[BLYP] TlFeCl6 [R-3], spins parallel: maximum local spin moment = 3.744 Bohr magnetons
[PBEsol] Na3CrCl6 [P-31c]: maximum local spin moment = 2.624 Bohr magnetons
[r2SCAN] strontium ruthenium iron oxide (SrRuFeO6) [P-31c], -1.5% biaxial strain in the (0001) plane: maximum local spin moment = 2.469 Bohr magnetons, mean in-plane stress σ_∥ (positive = tensile) = -3.869 GPa
[HSE06] Li2MnSiSe4 [I-42m]: maximum local spin moment = 4.510 Bohr magnetons
[r2SCAN] FePd4 intermetallic [I4/m], spins up-up-down: maximum local spin moment = 3.460 Bohr magnetons, energy difference E − E(ferromagnetic start) = 84.29 meV per Fe atom
[PBEsol] Ti2Co3Ni2Al3 intermetallic [P4mm], at 8 GPa (remark: doubtful): maximum local spin moment = 0.034 Bohr magnetons
[TASK] thallium manganese fluoride (TlMnF6) [R-3]: maximum local spin moment = 3.306 Bohr magnetons
[PBEsol] vanadium silver oxide (V2AgO6) [P-1], at 6 GPa: maximum local spin moment = 0.000 Bohr magnetons
[LDA] CsCrSO6 [P312], spins parallel: maximum local spin moment = 0.909 Bohr magnetons
[r2SCAN] A15 vanadium-gallium, spins alternating (111) planes (remark: doubtful): maximum local spin moment = 1.079 Bohr magnetons
[HSE06] cesium neptunium silver sulfide (CsNpAgS3) [Cmcm], +1.2% biaxial strain in the (001) plane: maximum local spin moment = 2.935 Bohr magnetons
[Hartree-Fock] TlCrIO6 [C2], spins up-up-down: maximum local spin moment = 2.179 Bohr magnetons
[PBEsol+U] nickel cobalt hafnium oxide (NiCo2HfO6) [R3], +2.4% biaxial strain in the (0001) plane, other dimensions held (remark: doubtful: the cells may be in different spin or electronic states, so their differences needn't come from the stated change): maximum local spin moment = 2.975 Bohr magnetons
[r2SCAN+rVV10] vanadium molybdenum selenide (V2MoSe6) [P-6m2]: maximum local spin moment = 1.125 Bohr magnetons
[WC] zirconium vanadium oxide (ZrV2O6) [Cm], spins parallel: maximum local spin moment = 0.838 Bohr magnetons
[OFR2] uranous-uranic oxide (U3O8) [Cmmm], started as C222: maximum local spin moment = 0.762 Bohr magnetons, ΔE (vs. Cmmm phase) = 0.00 meV per atom
[PBEsol] plutonium(III) bromide (PuBr3) [P63/m]: maximum local spin moment = 5.053 Bohr magnetons
[r2SCAN] Cu2MnGeS4 [I-42m], +2% biaxial strain in the (001) plane, other dimensions held: maximum local spin moment = 4.365 Bohr magnetons, median optical transition energy = 4.753 eV, strain energy = 7.241 meV per atom, mean in-plane stress σ_∥ (positive = tensile) = 3.196 GPa; vs lab value: unstrained Cu2MnGeS4 (Pmn21): ordered moment = 4.3 μB (for Mn, neutron diffraction)
[M05-2X] calcium lanthanum ruthenium oxide (Ca2LaRuO6) [P-1]: maximum local spin moment = 2.420 Bohr magnetons
[HSE03] chromium manganese iodide (CrMn2I6) [C2/m], +1% biaxial strain in the (001) plane: maximum local spin moment = 4.545 Bohr magnetons
[DD-r2SCANH] CsKMnCl4Br2 [I-4m2]: maximum local spin moment = 3.565 Bohr magnetons
[HSE06] molybdenum silver chloride (MoAgCl6) [R-3], +2% uniaxial strain along [1-100], other dimensions held: maximum local spin moment = 0.783 Bohr magnetons
[optB88-vdW] cupric molybdate (CuMoO4) [Cmcm], +0.8% uniaxial strain along [100]: maximum local spin moment = 0.585 Bohr magnetons
[r2SCAN+rVV10] ReOF4 [C2/c] (remark: doubtful: two programs disagree under rVV10): maximum local spin moment = 0.438 Bohr magnetons